compound & symmetry & lab value & method & remark & result \\
\hline
monolayer HfS2 on HfN(100) & - & - & r2SCAN+rVV10 & - & ideal work of separation (unrelaxed) 1.99 J/m²; interfacial spacing 2.62 Å; work function Φ of the contact 2.24 eV; vacuum-level shift ΔE$_{vac}$ upon sheet adsorption 2.74 eV \\
Rb$_2$Te(111) [Fm-3m]/SrZn$_2$P$_2$(0001) [P-3m1] interface, fit 2 & - & - & r2SCAN+rVV10 & - & W$_{sep}$ 0.334 J/m²; shortest nearest-neighbour distance across the interface 2.93 Å; interfacial dipole -2.25 eV \\
InSe/HfS$_3$ heterobilayer & - & - & HSE06 with r2SCAN's spin-orbit shift & - & theoretical bandgap of HfS$_3$ 1.94 eV; theoretical bandgap of InSe 2.39 eV \\
LaOBr on In2Se3-tet & - & - & r2SCAN+rVV10 with HSE06 band edges & - & conduction band offset (LaOBr relative to In$_2$Se$_3$-tet) 1.62 eV \\
amorphous Al$_{0.5}$Si$_{0.5}$O$_{1.07}$N$_{0.46}$ on top of GaN & - & - & dielectric-dependent PBE0 & a learned potential made the glass & theoretical band-gap energy of the gate insulator 6.42 eV \\
GeS(001) [Pnma]/CdP$_2$(100) [Pna2$_1$] interface & - & - & r2SCAN+rVV10 & - & W$_{sep}$ 0.376 J/m²; shortest nearest-neighbour distance across the interface 2.39 Å; interfacial dipole 0.332 eV \\
Aurivillius-phase strontium bismuth tantalate & Cmc2$_1$, #36 & volume = 14.20 Å³/atom (diffraction) & r2SCAN & - & volume per atom 13.9 Å³/atom \\
Cr(110) on Y$_2$Si$_2$O$_7$(110) (thortveitite type) & - & - & r2SCAN+rVV10 with HSE06 band edges & - & E$_c$ − E$_F$ at the interface 1.92 eV \\
hafnium nitride Hf$_4$N$_3$ & R-3m, #166 & - & r2SCAN & - & bulk modulus B 236 GPa \\
NbB$_2$ on an AlSb(110) substrate & - & - & r2SCAN with HSE06 band edges & this method failed a lab check: a barrier's change between two contacts on one III–V crystal; this method failed a lab check: a barrier's change between two nitrides or other such compounds on Si or Ge & E$_c$ − E$_F$ at the interface 0.719 eV; E$_F$ − E$_v$ at the interface 0.852 eV \\
ZnTiO$_3$(0001) [R-3]/KNdTe$_2$(0001) [R-3m], fit 2 & - & - & r2SCAN+rVV10 with HSE06 band edges & 4f levels left out & valence band offset (ZnTiO$_3$ relative to KNdTe$_2$) -3.50 eV; conduction band offset (ZnTiO$_3$ relative to KNdTe$_2$) -0.325 eV \\
Na$_3$PaF$_8$(112) [I4/mmm]/Si(111) [Fd-3m] interface, fit 2 & - & - & r2SCAN+rVV10 & - & shortest nearest-neighbour distance across the interface 1.72 Å \\
Ga$_{0.5625}$In$_{0.4375}$Sb–Al$_{0.8125}$In$_{0.1875}$Sb heterointerface on a (001) In$_{0.25}$Al$_{0.75}$Sb substrate & - & - & HSE06+SOC & - & conduction band offset (Al0.8125In0.1875Sb relative to Ga0.5625In0.4375Sb) 0.791 eV; valence band offset (Ga0.5625In0.4375Sb relative to Al0.8125In0.1875Sb) 0.396 eV; theoretical bandgap of Ga0.5625In0.4375Sb 0.256 eV; theoretical bandgap of Al0.8125In0.1875Sb 1.44 eV \\
NbN(10-10) [P-6m2]/BaNb$_4$O$_6$(001) [P4/mmm] interface & - & - & r2SCAN+rVV10 & - & W$_{sep}$ 2.12 J/m²; shortest nearest-neighbour distance across the interface 2.15 Å; CPD 2.33 eV \\
Fm-3m Pd(100) on P-4m2 CdZnTe2(001) [zincblende (100)] & - & - & r2SCAN+rVV10 & this method failed a lab check: work of separation & W$_{sep}$ 1.99 J/m² \\
CaCN$_2$(11-20) [R-3m]/BaSnO$_3$(110) [Pm-3m] interface & - & - & r2SCAN+rVV10 & - & W$_{sep}$ 1.33 J/m²; shortest nearest-neighbour distance across the interface 2.11 Å; interfacial dipole -1.09 eV \\